First-principles data

Formula; Space group; Case; measured; Functional; Result
Sc6O; P-31m; pressure: 1.5 GPa; -; optB88-vdW; cell volume per atom 20 Å³/atom
InS; Pnnm; -0.5% biaxial strain in the (001) plane; -; r2SCAN; static ε_r 14
CdZn5Se6; P3m1; -; CdZn5Se6 (alloy, F-43m): band gap = 2.43 eV (295 K, free-exciton photoluminescence); optB86b-vdW+U; calculated minimum direct energy gap 0.946 eV
NaHgTe; C2/m; -; -; r2SCAN; calculated E_g 1.3 eV